Calculated properties

At the vdW-DF2 level, rhombohedral CdF6Li2Zn (R3) ((11-20) in-plane biaxial strain of -0.5%) shows a cell volume per atom of 11.7 Å³/atom.

According to LDA, NaCl-type copper(I) bromide has a cell volume per atom of 17.6 Å³/atom. Measurements on CuBr (F-43m) find a volume of 23.09 Å³/atom (diffraction).

At the PET-OMat-S (machine-learned potential) level, tetragonal chromium nitride (CrN) (I4/mmm) shows a cell volume per atom of 8.8 Å³/atom. When CrN (Fm-3m) is measured, the volume is 8.92 Å³/atom (diffraction).

At the GFN1-xTB (tight binding) level, monoclinic Ge3Si13 (Cm) ((001) in-plane biaxial strain of -1.6%) shows a cell volume per atom of 22.0 Å³/atom.